Calculated properties

crystal  system  experimental value  method  volume [Å³/atom]
CsCl-type lead monotelluride  at 1.5 GPa  PbTe (Fm-3m) at ambient pressure: volume 33.60 Å³/atom (diffraction)  DFT (LDA)  28.0